double perovskite Ba2LuRuO6 (started as Fm-3m) was studied in SOGGA, where its volume equals 14 Å³ per atom. When it is measured, the volume is 14.15 Å³/atom (diffraction).

orthorhombic zirconium aluminum nitride (Zr3AlN) in Cmcm, no. 63 (+1.5% uniaxial strain along [001]) was studied in MACE-MPA-0 (machine-learned potential), where its volume equals 17 Å³ per atom.

Within PBEsol, Hf5MoNi4 in P4/mmm is found to have a lowest optical phonon at the zone centre (negative if imaginary) of 38.54 cm⁻¹.

C17H22O5S in P1 (at 3 GPa) was studied in r2SCAN+D3(BJ), where its calculated smallest direct gap equals 3.452 eV.